## trigonal yttrium oxyselenide [P-3m1], -3% uniaxial deformation along [11-20], cell otherwise fixed
HSE06+BSE results
n(589 nm) with excitonic effects: 2.412

## Zn3CdSSe2Te [P1]
r2SCAN meta-GGA results
static dielectric constant ε$_{0}$: 10.0

## orthorhombic barium orthostannate [Pbam]
SevenNet-l3i5 (machine-learned potential) results
frequency of the lowest Γ-point optical mode (negative values denote imaginary frequencies): 64.66 cm⁻¹

## orthorhombic LiMgVO$_{4}$ [Cmcm]
DFT (PBEsol) results
remark: without LO-TO splitting
ω$_{max}$(Γ): 910 cm⁻¹

## tetragonal magnesium germanide [P4/nmm]
HSE06 hybrid DFT results
remark: doubtful: it includes the strain energy of another functional's geometry
ΔE$_{f}$: -0.21 eV per atom
expt.: Mg2Ge (Fm-3m): formation enthalpy -115 kJ/mol (298 K, derived from thermodynamic data)

## tetragonal ordered Zn$_{0.2}$Hg$_{0.8}$Se [I-4]
MACE-MPA-0 (machine-learned potential) results
volume: 29.4 Å3/atom

## rhombohedral LiLaTe$_{2}$ [R-3m]
PBEsol+D3 results
ΔE$_{f}$: -1.38 eV per atom

## tetragonal Be$_{2}$Zn$_{3}$S$_{4}$Se [I-4m2], sheared by +3.6% between the [100] and [001] axes
r2SCAN meta-GGA results
static dielectric constant ε$_{0}$: 8.2

## tetragonal IrAgSn$_{4}$ [P4/mmm]
HSEsol+SOC results
computed energy band gap: 0.00 eV

## Hg5S3Se2 [R3m]
r2SCAN meta-GGA results
volume: 27.4 Å3/atom

## hexagonal MgPd$_{2}$In$_{3}$ [P6/mmm]
DFT (PBEsol) results
computed energy band gap: 0.00 eV

## Pb2Te5 [C2/m]
DFT (PBEsol) results
N(E) within ~0.2 eV of E$_{F}$: 0.130 states/eV per atom

## rhombohedral InB$_{3}$Sb$_{2}$As$_{2}$ [R3m]
HSEsol results
computed energy band gap: 0.00 eV

## cubic TiV$_{2}$Ir [F-43m]
vdW-DF-C09 results
N(E) within ~0.2 eV of E$_{F}$: 0.722 states/eV per atom
average Fermi velocity: 3.778 10⁵ m/s

## orthorhombic ScCoIr$_{2}$B$_{2}$ [Cccm]
PET-OMat-S (machine-learned potential) results
Debye temperature from elastic constants: 445.3 K

## TaRuAl [I4mm], on the lattice of MoRuAl
DFT (PBEsol) results
computed energy band gap: 0.00 eV

## Ba2Bi2O2Se3 [C2/m]
MACE-MPA-0 (machine-learned potential) results
volume: 27.7 Å3/atom
expt.: Ba2Bi2O2Se3 (P21/c): volume 26.45 Å³/atom (295 K, diffraction)

## CaCu5-type SrPt$_{5}$, (10-10) in-plane biaxial strain of -2.4%
HSE06 hybrid DFT results
volume: 18.1 Å3/atom
expt.: unstrained SrPt5 (P6/mmm): volume 18.35 Å³/atom (diffraction)

## orthorhombic GaAlPSb [Pmc2$_{1}$]
r2SCAN meta-GGA results
ΔE$_{f}$: -0.38 eV per atom

## tetragonal ZrGa$_{2}$Al [P4/mmm]
DFT-LDA results
remark: without LO-TO splitting
ω$_{max}$(Γ): 300 cm⁻¹

## monoclinic ordered Ge$_{0.625}$Si$_{0.375}$ [Cm], (010) in-plane biaxial strain of -1%
Tersoff (force field) results
strain energy per atom: 2.556 meV/atom
mean in-plane stress σ$_{∥}$ (positive = tensile): -1.938 GPa

## cubic NiIr$_{7}$ [Fm-3m]
mBEEF results
N(E) within ~0.2 eV of E$_{F}$: 0.815 states/eV per atom
spin polarisation near the Fermi level: -7.63 %
maximum local spin moment: 1.153 μ_B

## monoclinic PbSnSSe [P2/m], -1.5% [100] uniaxial strain
HSE06 hybrid DFT results
computed energy band gap: 0.00 eV

## rhombohedral niobium diselenide [R-3m]
optB88-vdW results
frequency of the lowest Γ-point optical mode (negative values denote imaginary frequencies): 140.7 cm⁻¹

## CsOsF6 [R-3m], +1.2% shear strain between [1-100] and [11-20]
HSE06 hybrid DFT results
avg. NN distance r$_{NN}$: 2.042 Å
smallest first-neighbour distance of fluorine: 1.880 Å
d$_{max}$ from F to its first coordination shell: 1.880 Å

## hexagonal HfTi$_{5}$N$_{6}$ [P-6m2]
HSE06 hybrid DFT results
ΔE$_{f}$: -1.71 eV per atom

## Sn4F4I3Br [Cm]
rVV10 results
ΔE$_{f}$: -1.67 eV per atom

## orthorhombic PdSnSb$_{2}$ [Cmmm]
HISS results
speed of sound (shear waves, polycrystal): 1.545 km s⁻¹
Debye temperature from elastic constants: 179.5 K

## tetragonal AgGaAl$_{5}$ [P4/mmm]
rev-vdW-DF2 results
remark: doubtful
N(E) within ~0.2 eV of E$_{F}$: 0.379 states/eV per atom

## tetragonal InGa$_{4}$P$_{2}$Sb$_{3}$ [I-4m2]
DFT-LDA results
remark: doubtful: it includes the strain energy of another functional's geometry
ΔE$_{f}$: -0.16 eV per atom

## orthorhombic silicon diselenide [C222$_{1}$]
DD-r²SCANH results
computed energy band gap: 3.27 eV
expt.: SiSe2 (phase not stated): band gap 2.4 eV

## BiRhBr6 [C2]
PET-MAD-S 1.6+D3(BJ) (machine-learned potential) results
Voigt–Reuss–Hill shear modulus: 7.70 GPa
Young's modulus (Voigt–Reuss–Hill average): 19.70 GPa
Poisson's ratio (Hill): 0.280